r²SCAN+rVV10 run on Lu2Hf2O7 in P-4m2 finished: calculated density = 10.06 g/cm3, crystal binding energy relative to isolated atoms = 7.58 eV atom⁻¹; vs experiment: Lu2Hf2O7 (defect-fluorite, Fm-3m): density 9.95 g/cm³
GGA-PBE run on Ta5Os3B4 in Pmmm finished: net magnetic moment μ = 0.00 μ_B/atom
HSEsol run on CdBrCl in P-3m1 finished: calculated E_gap = 4.23 eV
r²SCAN+D4 run on NbSe2 (niobium diselenide) in P-3m1 finished: average volume per atom = 23.2 Å^3/atom; vs experiment: NbSe2 (P-6m2): volume 22.24 Å³/atom (diffraction)
GGA-PBE run on Ni3O5 in C2/c finished: net magnetic moment μ = 0.00 μ_B/atom
r²SCAN+U run on Y2MgMnO6 in P2_1/c finished: average volume per atom = 10.9 Å^3/atom
BEEF-vdW run on Cs2NaSb in P63/mmc finished: E_f = -0.42 eV atom⁻¹
r²SCAN+U+rVV10 run on CrGeF7 in Imma finished: E_f = -2.77 eV atom⁻¹
r²SCAN run on KTl2 in P6/mmm finished: average volume per atom = 34.1 Å^3/atom
r²SCAN run on ScW3OsB5 in Cmcm finished: average volume per atom = 10.5 Å^3/atom
r²SCAN run on Ho3Mg3RhGa2 in P-62m finished: average volume per atom = 21.6 Å^3/atom
r²SCAN run on Na2LiLuI6 in C2 finished: E_f = -1.48 eV atom⁻¹
r²SCAN run on TaOsIr in P6_3/mmc finished: net magnetic moment μ = 0.00 μ_B/atom
r²SCAN+rVV10 with independent particles and HSE06's gap run on Tl2PdI4Br2 in Pc, gap: HSE06, wavelength: 589, thickness: 500 finished: electronic contribution to the relative permittivity at the independent-particle level = 10.61
r²SCAN run on PbBiFeS4 in P-1 finished: net magnetic moment μ = 0.00 μ_B/atom
HSE06 run on CsSbAsF7 in P21 finished: calculated smallest direct gap = 5.88 eV
HSE06+D3 run on Li2ZrI6 in R-3 finished: net magnetic moment μ = 0.00 μ_B/atom
GW (G₀W₀@r²SCAN) run on LaBiO2Te in Pnma, start: r²SCAN finished: calculated E_gap = 2.12 eV
r²SCAN+U run on Fe5O8 in C2/m finished: average volume per atom = 10.9 Å^3/atom
GGA-PBE run on BaMg2FeTe4I in I4/mcm finished: E_f = -0.64 eV atom⁻¹
GGA-PBEsol run on NaBa2O in Cmme finished: net magnetic moment μ = 0.00 μ_B/atom
r²SCAN run on Cs2La9S9 in I4/mmm finished: maximum local magnetic moment = 0.08 μ_B, μ_0M = 0.02 T, unsigned degree of spin polarisation at E_F = 7 %
the learned potential PET-OMATPES, at its own relaxed structure and not DFT's run on CaYFeF7 in P1 finished: MLIP-relaxed volume = 12.87 Å^3/atom, ML-potential formation energy at its own relaxed geometry = -3.718 eV atom⁻¹, energy above the hull after geometry optimization with a machine-learning force field alone = 65 meV/atom
r²SCAN+U run on LaFeO3 (lanthanum orthoferrite) in P31c finished: calculated density = 6.32 g/cm3; vs experiment: LaFeO3 (orthorhombic, Pnma): density 6.63 g/cm³
r²SCAN+rVV10 run on LiVI3 in R3c finished: maximum local magnetic moment = 2.67 μ_B, μ_0M = 0.24 T, energy by which FM order is favored over the best competing order = 4 meV per magnetic atom
r²SCAN+rVV10 run on Cr(NH2)3 in P6_3/m finished: maximum local magnetic moment = 2.41 μ_B, μ_0M = 0.00 T, energy by which FM order is favored over the best competing order = -103 meV per magnetic atom
r²SCAN+rVV10 run on TlAgMn2Te4 in Imma finished: net magnetic moment μ = 1.00 μ_B/atom
r²SCAN run on La6NiCdSn in Immm finished: calculated density = 6.58 g/cm3, formation energy with respect to competing phases = 77 meV/atom, crystal binding energy relative to isolated atoms = 3.96 eV atom⁻¹, density of states at the Fermi level = 1.08 per eV per atom
PBEsol+DMFT at 600 K with a fixed double counting run on FeNiP in Pnma, double counting: fixed, kelvin: 600 finished: magnetic-ion character at the poorer band edge in DMFT, set to 0 if gapless or if a wide band determines the gap = 0.0 %
DD-r²SCANH run on NaAlF4 (sodium tetrafluoroaluminate) in Cmcm finished: calculated E_gap = 13.73 eV
r²SCAN+rVV10 run on ordered Hg0.5Cd0.5S in P3m1 finished: net magnetic moment μ = 0.00 μ_B/atom
GGA-PBE run on YRh3 in R-3m finished: calculated E_gap = 0.00 eV; vs experiment: YRh3 (CeNi3 type, P63/mmc): band gap 0 eV (a metal, no gap)